* (100)-oriented Fe5Ga surface (C2/m, #12), 3.4-Å-thick slab: HSE work function 3.7 eV
* InGa5TeSe5 (Cm): HSE06+D3(BJ) calculated band gap 1.5 eV
* K3Mn2O8 (R-3m): mBEEF density of states within about 0.4 eV of the Fermi level 0.376 states/eV per atom, spin polarisation near the Fermi level 97.63 %, largest spin moment on one atom 0.509 μB
* Rb2InGaAs2O (Cm, #8): r²SCAN formation energy -1.0 eV per atom
* WSeTe (Pmmn, #59), sheet, N = 2 layers: r2SCAN+rVV10 calculated band gap 1.2 eV
* Ag6InSn (P-6m2), Bi substituting for Sn, 1 in 6: HSE density of states within about 0.4 eV of the Fermi level 0.252 states/eV per atom
* K2NaLiTe2 (P-4m2, #115): r²SCAN calculated widest gap near the Fermi level 2.837 eV, calculated gap between filled and empty levels 2.837 eV
* Ta3V7Ge6 (P-62m, #189), C substitutional on Ge (next to 2 Ge, 2 Ta and 7 V), site fraction 1/12: PET-OMat-S (machine-learned potential) substitution energy 1.6 eV
* InGa3AsSb3 (Pm, #6): r²SCAN calculated gap between filled and empty levels 0.000 eV
* WTi2S6 (P-31m, #162): HSE net magnetic moment 0.2 μB per atom
* MnFe2CuTe4 (P-42m, #111): PBEsol+DMFT (remark: not the ground state) calculated band gap 0.0 eV
* SrTl2O2 (R-3m), sheet, 1 layer: DFT-LDA electron affinity 3.2 eV
* LiZnCl3 (Cmc21): vdW-DF3-opt2 hole mass (harmonic mean over directions) 1.294 m_e
* Ba5Ge2Bi (I4/mcm), neutral Ba vacancy (8-fold site), 32-atom cell: r²SCAN mean outward shift of the defect site's first shell of neighbours -0.150 Å, largest shift of a host atom 0.925 Å
* (100)-oriented CaMnFeGe2 surface (I-4m2, #119), 3.9-Å-thick slab: GGA-PBEsol work function 3.8 eV
* InGaAlP3 (P21, #4), neutral P vacancy defect (next to 1 Al, 2 Ga and 1 In), 24 atoms/cell: r²SCAN mean outward shift of the defect site's first shell of neighbours -0.089 Å, largest shift of a host atom 0.669 Å
* (110)-oriented SrMgLaIn surface (P4mm, #99), 13.9-Å-thick slab: SevenNet-0 (machine-learned potential) surface energy 0.4 J/m²
* Ti2MoPt (P4/mmm): r2SCAN+SOC density of states within about 0.4 eV of the Fermi level 0.669 states/eV per atom
* Fe4Pt (I4/m, #87), Zn substitutional on Pt, site fraction 1/5: r²SCAN density of states within about 0.4 eV of the Fermi level 0.510 states/eV per atom, spin polarisation near the Fermi level -45.11 %, net spin moment of the cell 58.15 μB, largest spin moment on one atom 2.972 μB
* Al2NP (Cm, #8): r²SCAN (remark: doubtful) hole mass (harmonic mean over directions) 0.479 m_e
* MnTe2 (P-3m1, #164): DFT-LDA (remark: doubtful) volume 23 Å³ per atom [experiment: MnTe2 (Pa-3): volume 27.89 Å³/atom (diffraction)]
* Zn3Sn2SiO9 (C2, #5): PBEsol+D3 mean electron effective mass 0.34 electron masses
* melilite-type Ba2CuGe2O7: r²SCAN volume 16 Å³ per atom
* LaIrSbO (P4/nmm), (100) surface, 8.4 Å film: vdW-DF-C09 work function 3.4 eV
* tavorite-type LiNiSO4F, neutral O interstitial, 32 atoms/cell: BEEF-vdW net spin moment of the cell 0.001 μB, largest spin moment on one atom 1.655 μB
* Ag4Cu4Ti2SeS7 (Cm, #8), far configuration: r²SCAN interaction energy of the pair (negative for attraction) -0.004 eV
* CdZnSi2As4 (I-4, #82), Au substitutional on Zn, site fraction 1/8: HSE substitution energy 1.4 eV
* Cr2Si2O7 (C2/m, #12), Sn substitutional on Cr, site fraction 1/6: PBEsol+DMFT (remark: not the ground state) largest lasting moment of a d shell in the paramagnet 2.954 μB, largest instantaneous moment of a d shell 3.077 μB
* FeCo4 (I4/m, #87): r2SCAN-L density of states within about 0.2 eV of the Fermi level 0.824 states/eV per atom, spin polarisation near the Fermi level -69.63 %, largest spin moment on one atom 2.701 μB
* SrFeN2 (P21/c, #14): PET-OMat-S (machine-learned potential) lowest optical phonon at the zone centre (negative if imaginary) 73.31 cm⁻¹
* Ni2CuIn (I-4m2, #119), neutral In vacancy defect, 32 atoms/cell: PBEsol+DMFT largest lasting moment of a d shell in the paramagnet 0.208 μB, largest instantaneous moment of a d shell 0.990 μB
* Ti4Co7Ge6 (Im-3m, #229), neutral H at an interstitial site, 34 atoms/cell: r²SCAN largest shift of a host atom 0.057 Å